Computed values

Compound & Symmetry & System & Theory & Volume [Å³/atom] & lab value \\
\hline
Ta3NbNi2 & Amm2 & - & MACE-MPA-0 (machine-learned potential) & 15.7 & - \\
Pd3Au & I4/mmm & - & MACE-MPA-0 (machine-learned potential) & 16.2 & - \\
Zn2Ga3AlO8 (zinc gallium aluminum oxide) & R-3m & -1.5% biaxial strain parallel to (0001) & DFT (r2SCAN) & 9.9 & - \\
Y-Ni-Ga compound YNi2Ga4 & I4/mmm & - & HISS & 15.1 & - \\
ZrTaSi & P4/nmm & - & DFT (PBEsol) & 17.8 & - \\
Ti-Mo-Zn compound TiMoZn4 & F-43m & - & revTPSS & 13.5 & - \\
CsRbCdZnF6 & F-43m & - & PET-MAD-S 1.6 (machine-learned potential) & 15.8 & - \\
tetragonal rutile SnO2 & - & +2.4% biaxial strain parallel to (110) & DFT (r2SCAN) & 12.6 & unstrained SnO2 (P42/mnm): volume 11.91 Å³/atom (diffraction) \\
CdHgTe2 & R3m & - & PET-MAD-S 1.6 (machine-learned potential) & 35.4 & - \\
Pt2CuZn & Pmm2 & - & DFT (PBEsol) & 13.8 & - \\
CdMgSSe & P3m1 & - & PBEsol+D3(BJ) & 24.5 & - \\
RuZnGaAl & F-43m & - & optB88-vdW & 14.4 & - \\
Mg-Au-Al compound Mg3Au4Al & P4/mmm & - & PET-OMat-S (machine-learned potential) & 17.7 & - \\
C49-TiSi2 & - & - & DFT-LDA & 13.7 & TiSi2 (Fddd): volume 14.14 Å³/atom (diffraction) \\
LiTiTe2 (lithium titanium telluride) & P-3m1 & - & MACE-MPA-0 (machine-learned potential) & 23.6 & - \\
Ta2CN & Cmc2_1 & - & PET-OMAD-S (machine-learned potential) & 10.9 & - \\
LaIrAs (lanthanum iridium arsenide) & I4_1md & - & DFT (r2SCAN) & 22.2 & - \\
TlIn2H3F6 & C2/m & - & DFT (r2SCAN) & 19.0 & - \\
Sc2GaN3 (scandium gallium nitride) & P-3m1 & - & DFT (PBEsol) & 10.6 & - \\
MgZnS2 (magnesium zinc sulfide) & I-42d & under 4 GPa & DFT (r2SCAN) & 20.0 & - \\
Pb3SnSe4 & R-3m & - & PET-OMAD-S (machine-learned potential) & 27.9 & - \\
LaCo2PbSi (lanthanum cobalt lead silicide) & I4mm & - & PET-OMat-S (machine-learned potential) & 19.2 & - \\
Sc4HfTiIn6 & I4/mmm & +1.5% biaxial strain in the (001) plane & PET-OMat-S (machine-learned potential) & 22.1 & - \\
Zr2Ti2Se7S & Cm & - & r2SCAN+D3(BJ) & 23.4 & - \\